Computed values

lead hexafluorosilicate (R-3, rhombohedral) (+1% (10-10) biaxial strain) was studied in GGA-PBEsol (remark: doubtful: the cell may not be fully relaxed), where its direction-averaged hole mass m<sub>h</sub> (harmonic mean) equals 4.393 m_e, its E<sub>strained</sub> − E<sub>unstrained</sub> equals 0.563 meV atom⁻¹ and its mean in-plane stress (negative in compression) equals 0.505 GPa.
PbTi2ZrS6 (P4/mmm) was studied in SevenNet-0 (machine-learned potential) (remark: doubtful: it relaxed to a cell whose proportions differ from the given one's by over 8%), where its G<sub>H</sub> equals 17.08 GPa, its modulus of elasticity (Hill average) equals 48.01 GPa, its stiffness matrix element C11 equals 142.0 GPa, its stiffness matrix element C12 equals 59.97 GPa, its stiffness matrix element C13 equals 60.11 GPa and its stiffness matrix element C33 equals 121.5 GPa.
Mg2CdIn2SiO8 (Cm) (+1.6% biaxial strain in the (001) plane) was studied in rSCAN, where its calculated minimum vertical band gap equals 1.946 eV.
GeSiN<sub>2</sub>O (P2<sub>1</sub>, monoclinic) (-3% (100) biaxial strain) was studied in SevenNet-0 (machine-learned potential), where its volume per atom equals 12.6 Å3/atom.
ordered GaSe<sub>0.75</sub>S<sub>0.25</sub> (Pm, monoclinic) was studied in PBE+D3(BJ) (remark: without LO-TO splitting), where its ω<sub>max</sub>(Γ) equals 320 cm^-1. As measured, GaSe0.75S0.25 (alloy, P-6m2) has a highest zone-centre phonon of 324.9 cm⁻¹ (300 K, Raman scattering).
CdMnO<sub>2</sub> (R-3m, rhombohedral) (at p = 15 GPa) was studied in LDA, where its magnetization M equals 1.24 μB per atom.
Pb<sub>2</sub>SnTiO<sub>6</sub> (R3m, rhombohedral) was studied in r²SCAN, where its calculated minimum vertical band gap equals 3.131 eV.
ordered In<sub>0.75</sub>Ga<sub>0.25</sub>Te<sub>0.25</sub>Se<sub>0.75</sub> (P3m1, trigonal) (uniaxially strained by -1% along [0001]) was studied in PBE+D3(BJ) (remark: doubtful: the gap is so narrow that the bands may be inverted), where its direction-averaged hole mass m<sub>h</sub> (harmonic mean) equals 0.087 m_e.
Within HSE, Li2FeCoO4 (R-3m) (remark: doubtful: the cells may be in different spin or electronic states, so their differences needn't come from the stated change) is found to have a maximum local spin moment of 0.915 Bohr magnetons.
Mg<sub>6</sub>S<sub>5</sub>Se (P3m1, trigonal) was studied in GGA-PBE (remark: doubtful: it includes the strain energy of another functional's geometry), where its ΔH<sub>f</sub> equals -1.41 eV atom⁻¹.
Co<sub>2</sub>PdFe (P2<sub>1</sub>/m, monoclinic) (-2.25% (001) biaxial strain) was studied in LDA, where its calculated E<sub>g</sub> equals 0.00 eV.
ordered ZnSn<sub>0.5</sub>Ge<sub>0.5</sub>O<sub>3</sub> (R3, rhombohedral) (under biaxial strain of +2% in the (0001) plane, other dimensions fixed) was studied in HSE06@PBE, where its calculated minimum vertical band gap equals 3.150 eV.
KLiWCl<sub>6</sub> (F-43m, cubic) was studied in WC, where its density of states N(E) averaged over approximately E<sub>F</sub> ± 0.2 eV equals 0.969 states/eV per atom.
ordered CdS<sub>0.25</sub>Se<sub>0.5</sub>Te<sub>0.25</sub> (P3m1, trigonal) was studied in GGA-PBEsol (remark: doubtful), where its stiffness matrix element C44 equals 11.62 GPa, its ν (Hill average) equals 0.387, its longitudinal wave speed c<sub>L</sub> in a polycrystal equals 3.464 km/s, its speed of sound (shear waves, polycrystal) equals 1.487 km/s and its elastic Debye temperature θ<sub>D</sub> equals 163.3 K.
A 2D sheet of Pt<sub>4</sub>Tl<sub>2</sub>Bi<sub>3</sub>I<sub>3</sub> was studied in vdW-DF-cx (remark: doubtful), where its electron affinity equals 3.76 eV.
PrAu2Al2 (P4/nmm) (+1.5% biaxial strain in the (110) plane) was studied in GGA-PBEsol, where its spin polarization near the Fermi level equals 71.64 %, its maximum local spin moment equals 2.050 Bohr magnetons and its mean in-plane stress (negative in compression) equals 1.437 GPa.
Within GGA-PBEsol, ordered CoGe<sub>0.25</sub>Si<sub>0.75</sub> (R3, rhombohedral) is found to have a volume per atom of 11.0 Å3/atom.
Co<sub>2</sub>Ag<sub>3</sub>Cu (P2/m, monoclinic) (+2.25% [100]/[010] shear strain) was studied in LDA, where its density of states N(E) averaged over approximately E<sub>F</sub> ± 0.2 eV equals 0.905 states/eV per atom, its spin polarization near the Fermi level equals -68.24 % and its maximum local spin moment equals 1.752 Bohr magnetons.
Mg<sub>5</sub>ZnO<sub>6</sub> (C2/m, monoclinic) (-3.6% axial strain along [100] at fixed cross-section) was studied in GGA-PBEsol, where its nearest-neighbor distance averaged over all atoms equals 2.034 Å, its minimum first-shell distance around Zn equals 2.055 Å and its distance from Zn to its farthest first-shell neighbor equals 2.138 Å.
ordered Sn<sub>0.5</sub>Ge<sub>0.25</sub>Si<sub>0.25</sub>O<sub>2</sub> (Cmm2, orthorhombic) (-1.5% (010) biaxial strain) was studied in rigid-ion Morse (force field) (remark: without LO-TO splitting), where its ω<sub>max</sub>(Γ) equals 973 cm^-1.
rutile titanium dioxide (-0.75% (001) biaxial strain) was studied in GFN1-xTB (tight binding), where its volume per atom equals 9.2 Å3/atom. In experiments on unstrained TiO2 (P42/mnm), the volume is 10.39 Å³/atom (diffraction).
Within HSE, a 2D sheet of magnesium chloride is found to have an electron affinity of 1.69 eV.
Ca<sub>4</sub>AsSbO (I4mm, tetragonal) was studied in HSE06@PBE, where its calculated minimum vertical band gap equals 2.188 eV.
Within EAM (force field), FePt<sub>2</sub> (I4/mmm, tetragonal) (remark: without LO-TO splitting) is found to have an ω<sub>max</sub>(Γ) of 230 cm^-1.